Computed values

crystal; symmetry; case; method; remark; result; measured
Be1 Cl3 Cs1; C2/m, #12; (1 1 0) face, 20.9 Å film; hybrid DFT (HSE06); -; calculated min. direct gap 6.596 eV; -
Hf3S2SeTe3; -; neutral Se-on-Te antisite in a sheet, 36-atom cell; hybrid DFT (HSE06); doubtful; E_vac − E_CBM 4.60 eV; -
Li2MgGeTe4; I-4; Sb substituting for Te, 1 in 16; hybrid DFT (HSE06); -; "a-axis lattice constant 6.446 angstrom; c-axis length 12.09 angstrom; mean distance between the dopant and its 4 nearest neighbours 2.810 angstrom; relative change in mean atomic volume 0.239 %"; -
Al3 As4 Ga2 P1; Imm2, #44; (1 0 0) face, 8.0 Å film; mBEEF; doubtful: it includes the strain energy of another functional's geometry; surface energy γ 0.78 J/m^2; -
GeAs2; Pbam; sheet, 2 layers; HSE06+D3(BJ); -; "calculated min. direct gap 1.410 eV; hole conductivity effective mass (directional harmonic mean) 0.754 m_e"; bulk GeAs2 (Pbam): band gap = 1.06 eV
Ba1 Bi1 Se3; P-1, #2; Br dopant on a Se site (BrSe) (5-fold site), 1 in 18; r2SCAN+SOC; doubtful: it includes the strain energy of another functional's geometry; energy of substitution -0.64 eV; -
K2ScRuO6; Fm-3m; Rb substituting for K, 1 in 8; TPSS; doubtful: it includes the strain energy of another functional's geometry; energy of substitution 0.31 eV; -
CaPt3P; I4mm; -; OFR2; -; D(E) averaged from about 0.2 eV below to about 0.2 eV above E_F 0.597 states/eV per atom; -
Mg3Ir2PtIn3; P-62m; neutral Pt-on-Ir antisite, 27-atom cell; OFR2; -; D(E) averaged from about 0.4 eV below to about 0.4 eV above E_F 0.421 states/eV per atom; -
orthorhombic NiSe2; -; (0 0 1) face, 3.6 Å film; DFT (r2SCAN); -; WF 4.85 eV; -
AuCoF6; -; sheet; hybrid DFT (HSE06); -; E_vac − E_VBM 10.36 eV; -
Au1 La2 Pt2; P4/mbm, #127; neutral H interstitial (H_i), 30-atom cell; DFT (r2SCAN); -; D(E) averaged from about 0.4 eV below to about 0.4 eV above E_F 0.485 states/eV per atom; -
Ga1 P1 S1 Se3; P1, #1; Cl dopant on a S site (ClS), 1 in 6; DFT-PBEsol; -; calculated E_LUMO − E_HOMO 0.252 eV; -
L12 Fe3Ge; -; Cd dopant on a Ge site (CdGe), 1 in 8; hybrid DFT (HSE06); -; "D(E) averaged from about 0.4 eV below to about 0.4 eV above E_F 0.328 states/eV per atom; spin polarization P close to the Fermi level -20.20 %; net μ_spin per cell 65.28 Bohr magnetons; highest spin magnetic moment among all atomic sites 2.917 Bohr magnetons"; -
AgZnInSe3; Cm; (010) surface, 8.3 Å film; BEEF-vdW; doubtful: it includes the strain energy of another functional's geometry; surface energy γ 0.29 J/m^2; -
Co3 Si1 Ti2; P63/mmc, #194; (10-10) face, 12.4 Å film; hybrid DFT (HSE06); -; WF 4.09 eV; -
Ge1 O8 Ti1 Zr2; Cmmm, #65; (0 1 0) face, 10.0 Å film; hybrid DFT (HSE06); -; calculated min. direct gap 2.457 eV; -
PdRuF6; R-3; (10-10) surface, 5.8 Å film; DFT (r2SCAN); -; surface energy γ 0.60 J/m^2; -
Ag1 Ca2; Pnma, #62; (1 1 0) face, 7.1 Å film; hybrid DFT (HSE06); -; WF 2.95 eV; -
N2 S1 Th2; P-3m1, #164; (11-20) face, 15.9 Å film; DFT (r2SCAN); -; surface energy γ 1.31 J/m^2; -
Hg2 S3 Sn4 Te3; Pm, #6; -; evGW0@r2SCAN; -; median energy of optical transitions 2.626 eV; -
Al1 Ba1 Ga1 Se4; Ama2, #40; -; DFT-PBEsol; -; electron effective mass 0.41 m_e; -
Ni5 Ta1; P2/m, #10; -; DFT-PBEsol; -; calculated band-gap energy 0.00 eV; -
La1 N1 O2 Zr1; Pnma, #62; neutral O vacancy (VO), 40-atom cell, from the pure elements; SevenNet-0+D3(BJ) (machine-learned potential); -; E_f 6.43 eV; -